Task: estimate the LAK result for zinc-blende SiSn.
Answer: incompressibility 61 GPa

Q: What does optB88-vdW give for SiGe (R-3m) (on the lattice of SiSn)?
A: The incompressibility is 15 GPa.

Q: What does PET-OMat-S (machine-learned potential) give for Ga3P2As (Imm2)?
A: The incompressibility is 70 GPa.

Q: What does PET-OMAD-S (machine-learned potential) give for AgGaSeTe (P4/mmm, tetragonal)?
A: The incompressibility is 71 GPa.

Q: What does PET-OMat-S (machine-learned potential) give for Y2ZnP2Br2 (R3m, rhombohedral)?
A: The incompressibility is 34 GPa.

Task: estimate the SevenNet-0 (machine-learned potential) result for Zr10Al3Sn3 (P-62m, hexagonal).
Answer: incompressibility 96 GPa

Q: What does PET-OMat-S (machine-learned potential) give for rubidium auride (Pm-3m, cubic)?
A: The incompressibility is 12 GPa.

Q: What does PBE+D3 give for γ-copper monobromide?
A: The incompressibility is 52 GPa.
When it is measured, the bulk modulus is 38.7 GPa.

Q: What does PET-OMat-S (machine-learned potential) give for RuCu3 (P4/mmm, tetragonal)?
A: The incompressibility is 173 GPa.

Q: What does LDA+SOC give for Al2AsBi (P3m1, trigonal)?
A: The incompressibility is 55 GPa.

Task: estimate the rev-vdW-DF2 result for boron monophosphide (P63/mmc, hexagonal).
Answer: incompressibility 72 GPa
In the lab, BP (F-43m) shows a bulk modulus of 172 GPa.

Task: estimate the Stillinger-Weber (force field) result for Cd6S3Se2Te (P3m1, trigonal).
Answer: incompressibility 55 GPa

Task: estimate the DFT (PBEsol) result for YGaAl2N4 (Pm, monoclinic).
Answer: incompressibility 164 GPa

Task: estimate the PET-MAD-S 1.6 (machine-learned potential) result for YGa2N3 (P-3m1).
Answer: incompressibility 209 GPa

Task: estimate the DFT (PBEsol) result for elemental chromium (Im-3m, cubic).
Answer: incompressibility 285 GPa
In experiments on it, the bulk modulus is 160.2 GPa.

Task: estimate the MACE-MPA-0 (machine-learned potential) result for NaLiV2Se4 (P2/m, monoclinic).
Answer: incompressibility 43 GPa

Task: estimate the DFT (r2SCAN) result for rock-salt protactinium mononitride.
Answer: incompressibility 233 GPa

Task: estimate the DFT-LDA result for indium monophosphide.
Answer: incompressibility 71 GPa
In experiments on it, the bulk modulus is 71 GPa (from measured elastic constants).

Q: What does PET-MAD-S 1.6 (machine-learned potential) give for Hf2TiCN2 (Pm, monoclinic)?
A: The incompressibility is 230 GPa.

Q: What does MACE-MPA-0 (machine-learned potential) give for RbKSe3 (Cmc21)?
A: The incompressibility is 14 GPa.

Task: estimate the DFT (PBEsol) result for w-BN (P63mc).
Answer: incompressibility 387 GPa
Experimentally, it has a bulk modulus of 400 GPa (wurtzite, 300 K).

Task: estimate the bond-order (force field) result for Cd2SeTe (P3m1).
Answer: incompressibility 43 GPa

Q: What does DFT (r2SCAN) give for molybdenum?
A: The incompressibility is 274 GPa.
Experiment gives it a bulk modulus of 266 GPa (isothermal, piston-cylinder compression).

Task: estimate the SevenNet-0 (machine-learned potential) result for Pb2SnS3 (P-3m1).
Answer: incompressibility 50 GPa

Task: estimate the MEAM (force field) result for Fe2CoNi5 (Pmmm, orthorhombic).
Answer: incompressibility 191 GPa

Task: estimate the DFT (r2SCAN) result for spinel cadmium aluminum selenide.
Answer: incompressibility 72 GPa
Experimentally, CdAl2Se4 (defect chalcopyrite, I-4) has a bulk modulus of 52.1 GPa (second-order Birch-Murnaghan fit, high-pressure X-ray diffraction).

Task: estimate the SevenNet-0 (machine-learned potential) result for LiGaSn2O6 (R3).
Answer: incompressibility 133 GPa

Task: estimate the MACE-MPA-0 (machine-learned potential) result for CuGaSeTe (P4/mmm, tetragonal).
Answer: incompressibility 56 GPa

Q: What does SevenNet-0 (machine-learned potential) give for SbIn3O6 (R3, rhombohedral)?
A: The incompressibility is 119 GPa.

Task: estimate the DFT (PBE) result for wurtzite mercury(II) telluride (P63mc, hexagonal).
Answer: incompressibility 34 GPa
As measured, HgTe (F-43m) has a bulk modulus of 47.59 GPa.

Task: estimate the MACE-MPA-0 (machine-learned potential) result for NbCo2Al (P4/mmm, tetragonal).
Answer: incompressibility 202 GPa

Q: What does MACE-MPA-0 (machine-learned potential) give for RbLaGe2O6 (P4/mmm, tetragonal)?
A: The incompressibility is 161 GPa.